According to PBEsol, La$_{2}$Mg (I4/mmm) has a density of 5.34 g/cm³ and a states at Fermi level of 1.25 per eV per atom.
According to r²SCAN, LaTc2P2 (I4/mmm) has a lowest plasma frequency of any direction of 3.59 eV, a highest plasma frequency of any direction of 5.05 eV, a root-mean-square Fermi velocity of 5.05 10⁵ m/s, a resistivity times mean free path of 15.2 10⁻¹⁶ Ω m², a resistivity times mean free path, along the best axis of 11.0 10⁻¹⁶ Ω m² and a resistivity times mean free path, along the worst axis of 18.8 10⁻¹⁶ Ω m².
According to r2SCAN+rVV10, GaSe (P$\bar{6}$m2) (remark: without LO-TO splitting) has a highest zone-center phonon frequency of 310 cm-1. When it is measured, the highest zone-centre phonon is 307.8 cm⁻¹ (ε, single crystal, 298 K, A1', highest Raman-active mode, Raman scattering).
According to PBEsol, RbCo2P2 (I4/mmm) has a phonon-limited resistivity at 300 K of 18.4 μΩ cm.
At the r²SCAN level, Ba$_{2}$Cd$_{2}$OS$_{3}$ (Pmc2$_{1}$) shows a calculated least direct gap of 2.23 eV.
At the phonons alone in r2SCAN, at 300 K level, YbNiAl$_{4}$ (Cmcm) shows a mean free path of electrons at 300 K in r2SCAN of 17.8 nm.
At the r²SCAN level, Sb$_{2}$S$_{3}$ (P2$_{1}$/m) shows a volume of 26.3 Å³/atom. Experimentally, Sb2S3 (Pnma) has a volume of 24.36 Å³/atom (diffraction).
At the a calculation of effective masses (r2SCAN on HSE06's structure, without spin-orbit coupling) level, In2Ge2O7 (Fd-3m) shows a mean hole mass in r2SCAN of 4.02 mₑ, a density-of-states mass of the electrons of 0.23 mₑ, an electron mass in the lightest direction of 0.23 mₑ, an electron mass in the heaviest direction of 0.23 mₑ, an electrons' distance to the next band at their edge of 3.38 eV and a density-of-states mass of the holes of 13.62 mₑ.
At the PBEsol level, Sr(SCN)$_{2}$ (Pnnm) shows a net magnetic moment of 0.00 μB/atom.
At the r²SCAN level, SrNi$_{2}$As$_{2}$ (I4/mmm) shows a net magnetic moment of 0.00 μB/atom.
According to r2SCAN+D4, ScOI (C2/m) has a static dielectric constant of 16.6.
At the r2SCAN+rVV10 level, LuTaC (R3m) shows a volume of 16.1 Å³/atom.
At the PBEsol level, HfBeB (P63/mmc) shows a resistivity at 300 K of a square wire 8 nm wide of 22.0 μΩ cm.
According to r2SCAN+rVV10, RbAsCl$_{6}$ (R$\bar{3}$) has a formation energy of -1.11 eV/atom.
At the a learned potential, Reuss's bound at 300 K, on a structure that the potential relaxed and DFT didn't level, Ho$_{2}$TcIn (Fm$\bar{3}$m) shows a Reuss bulk modulus at 300 K by a learned potential of 89.4 GPa.
At the r²SCAN level, Cs1 Sb2 Zn2 (I4/mmm, no. 139) shows a formation energy of -0.36 eV/atom.
At the r2SCAN+rVV10 level, ScGaOBr$_{2}$ (Cmcm) shows a formation energy of -1.93 eV/atom.
At the r2SCAN+rVV10 level, CsHfIO$_{6}$ (P312) shows a calculated band gap of 2.83 eV.
At the r2SCAN+rVV10 level, Sc2AlSi2 (P4/mbm) shows a net magnetic moment of 0.00 μB/atom.
According to r²SCAN, BaFeCoAs$_{2}$ (I$\bar{4}$m2) has a formation energy of -0.64 eV/atom.
According to vdW-DF3-opt2, LiWN$_{2}$ (P6$_{3}$/mmc) has a volume of 9.6 Å³/atom.
According to r²SCAN, TlMnSe$_{2}$ (I$\bar{4}$m2) has a root-mean-square Fermi velocity of 4.08 10⁵ m/s and an excess of the majority spin's squared plasma frequency over the minority's of 7.6 eV².
According to r2SCAN+rVV10, harmonic, CsSnCl3 (R3m) has a lowest optical phonon at Γ (negative if imaginary) by r2SCAN of 30 cm⁻¹, a highest phonon at Γ without the LO shift by r2SCAN of 116 cm⁻¹, a lowest phonon among the waves that double the cell (negative if imaginary) by r2SCAN of -40 cm⁻¹, a most imaginary phonon (negative, or 0 if there is none) by r2SCAN of -40 cm⁻¹ and a top of the phonon spectrum by r2SCAN of 267 cm⁻¹.
According to PBEsol, harmonic, PtAu4 (I4/m) (element: Au) has a root-mean-square displacement of Au along one axis at 298 K by PBEsol of 0.086 Å.
According to r²SCAN, Rb$_{2}$TaO$_{3}$(OH) (Cm) has a calculated least direct gap of 3.51 eV.
At the r²SCAN level, ScNi$_{5}$H$_{4}$ (C2/m) shows a net magnetic moment of 0.00 μB/atom.
At the HSE06 level, ThO(CO3) (Amm2) shows an energy above competing phases of 46 meV/atom.
At the a calculation of effective masses (r2SCAN on HSE06's structure, without spin-orbit coupling) level, NaYO$_{2}$ (P6$_{3}$/mmc) shows a hole mass in the lightest direction of 1.31 mₑ, a hole mass in the heaviest direction of 3.00 mₑ, a holes' distance to the next band at their edge of 0.46 eV, an electrons' least distance to the next band, among the states near their edge of 1.23 eV, a holes' least distance to the next band, among the states near their edge of 0.19 eV and a distance from the electrons' edge to the other spin's of 0.00 eV.
According to r²SCAN, CsBS$_{2}$ (I4/mcm) has a net magnetic moment of 0.00 μB/atom.
According to HSE06, CuAu-ordered CuGaS$_{2}$ has a formation energy of -0.72 eV/atom.
At the r2SCAN, of the electrons alone level, TlGaTe$_{2}$ (I4/mcm) shows a birefringence of 0.161 and a refractive index of 3.427.
At the r²SCAN level, CeMgNi$_{3}$Cu (R3m) shows a density of 7.75 g/cm³, a cohesive energy of 4.20 eV/atom and a states at Fermi level of 1.094 per eV per atom.